With PET-MAD-S 1.6 (machine-learned potential), we obtain for Ba2Ca3Ge (R-3m, rhombohedral) a formation energy from the elements of -0.13 eV atom⁻¹.

With DFT-r2SCAN, we obtain for NiCuAl2 (R3m, rhombohedral) a lowest optical-branch frequency at the BZ center (negative for an imaginary mode) of 100.9 cm⁻¹.

With HISS, we obtain for Ti8CN (Fm-3m, cubic) a mean atomic volume of 14.5 Å³/atom.

With DFT-r2SCAN, we obtain for NaAlAsH (P63mc, hexagonal) (at a pressure of 3 GPa) a unit-cell edge length a of 3.932 Å, a lattice constant c of 10.33 Å, a calculated density of 3.024 g/cm3, an average distance from each atom to its closest neighbor of 2.021 Å, a min. Al–1NN distance of 1.642 Å and a longest Al bond length in the first coordination shell of 1.642 Å.

Calculations on MgVO3 (Cmcm, orthorhombic) (uniaxially strained by -3% along [001]) with PET-OMat-S+D3(BJ) (machine-learned potential) (remark: without LO-TO splitting) yield an ω_max(Γ) of 963 cm⁻¹.

Calculations on Zn4HgS5 (R3m, rhombohedral) with PET-MAD-S 1.6 (machine-learned potential) yield a mean atomic volume of 20.8 Å³/atom.

Calculations on Pb2CaBiBr2Cl (P4/mmm, tetragonal) with HISS yield a mean atomic volume of 34.9 Å³/atom.

Measurements on Ca2Sb2O7 (Fd-3m) find a volume of 12.27 Å³/atom (diffraction). With PET-OMat-S (machine-learned potential), we obtain for Ca2Sb2O7 (calcium pyroantimonate) (C2/m, monoclinic) a mean atomic volume of 16.7 Å³/atom.